formula; symmetry; system; functional; remark; result; experiment
WHfSi2C4; P3m1; P3m1 order with 30% unlike pairs; PET-OMAD-S (machine-learned potential); -; bulk modulus B 196 GPa; -
Nb2O5; P-1; at 8 GPa; HSE06+D3; -; "calculated smallest direct gap 3.780 eV; harmonic mean of the directional hole effective masses 1.024 m₀"; Nb2O5 (orthorhombic T-phase, Pbam) at ambient pressure: band gap 3.42 eV (powder, UV-vis spectroscopy)
ZnYbSbF; P4/nmm; -; SevenNet-0 (machine-learned potential); doubtful: it relaxed to a cell whose proportions differ from the given one's by over 8%; heat of formation -1.8 eV atom⁻¹; -
C4H5N3O2; P1; at 4 GPa; vdW-DF-cx; doubtful; electron effective mass m* 2.47 m₀; -
In4GeO4; Cmc2_1; -; HSE06 hybrid DFT; -; mean atomic volume 22 Å^3/atom; -
AlNa2BO4; I-4; -; SevenNet-l3i5 (machine-learned potential); -; "Voigt–Reuss–Hill shear modulus 55.65 GPa; VRH-averaged elastic modulus E 140.9 GPa; single-crystal elastic constant C11 210.8 GPa; single-crystal elastic constant C12 40.27 GPa; single-crystal elastic constant C13 79.18 GPa; single-crystal elastic constant C33 110.1 GPa"; -
Zn4Lu3Si2; P-62m; -; HSEsol+SOC; -; calculated energy band gap 0.0 eV; -
CmPd3; Pm-3m; +3% uniaxial strain along [110]; PBEsol+SOC; -; "density of states N(E) averaged over approximately EF ± 0.4 eV 0.725 states/eV per atom; max. atomic spin moment ms 6.414 μB; largest orbital moment magnitude on any atom 0.058 μB"; -